Computed values

formula & symmetry & system & experimental value & theory & remark & result \\
\hline
TaRh3 & P63/mmc & - & - & LDA & doubtful: it includes the strain energy of another functional's geometry & formation energy -0.6 eV per atom \\
Lu2InGa2N5 & I4mm & - & - & GGA-PBEsol & - & median energy of the optical transitions 4.829 eV \\
intermetallic La$_4$Rh$_4$InPb & C2/m & - & - & r²SCAN & - & density 9.003 g/cm³; mean distance to the nearest neighbour 2.798 Å; lattice constant a 9.588 Å; lattice constant b 6.067 Å; lattice constant c 8.177 Å; β of the conventional cell 90.64 ° \\
SrPbO3 & I4/mcm & on the lattice of SrRuO3 & unstrained SrPbO3 (Pnma): band gap = 1.76 eV (optical) & optB86b-vdW & - & calculated smallest direct gap 0.772 eV \\
C$_5$N$_4$ & R3c & at a pressure of 3 GPa & - & PBEsol+D3(BJ) & doubtful & hole mass (harmonic mean over directions) 2.302 m_e \\
intermetallic Au$_3$Zn$_8$ & C2/m & - & - & PET-OMat-S (machine-learned potential) & - & formation energy -0.2 eV per atom \\
intermetallic Ir$_3$CuAl$_4$ & I4/mmm & ordering with I4/mmm symmetry, 50% of pairs unlike & - & SevenNet-0 (machine-learned potential) & - & volume 14 Å³ per atom \\
Ag4PtCu3 & C2/m & - & - & r²SCAN & - & calculated band gap 0.0 eV \\
intermetallic Ba$_3$Ag$_3$AuIn$_2$ & Cm & -1% equibiaxial strain in (100) & - & GGA-PBEsol & - & volume 28 Å³ per atom \\
intermetallic Ir$_2$PtAl$_3$ & Cmmm & - & - & r²SCAN+rVV10 & doubtful: the average over energy may be far from the value at the Fermi level itself, and can even change the other way & density of states within about 0.2 eV of the Fermi level 0.181 states/eV per atom \\
AgGaO2 & Pna21 & - & - & GGA-PBEsol & - & reflectance at 589 nm 15.64 %; refractive index at 589 nm 2.224; extinction coefficient at 589 nm 0.388; refractive index at 193 nm 1.909; extinction coefficient at 193 nm 0.732 \\
beryllium cadmium mercury selenide BeCdHgSe$_3$ & P3m1 & -0.5% equibiaxial strain in (0001) & - & r²SCAN & - & calculated smallest direct gap 0.681 eV \\
silver titanium sulfide Ag$_2$TiS$_3$ & Cc & - & - & GGA-PBEsol & - & volume 22 Å³ per atom \\
zirconium chromium nitride Zr$_4$CrN$_5$ & R-3m & under uniaxial strain of +1.2% in the [0001] direction & - & PET-OMat-S (machine-learned potential) & - & volume 11 Å³ per atom \\
Sr2MgBr6 & C2/m & - & - & SOGGA & doubtful: it includes the strain energy of another functional's geometry & formation energy -2.0 eV per atom \\
naphthalene (C$_{10}$H$_8$) & - & at a pressure of 0.5 GPa & C10H8 (P21/c) at ambient pressure: volume = 9.50 Å³/atom (80 K, diffraction) & r²SCAN+rVV10 & - & volume 9 Å³ per atom \\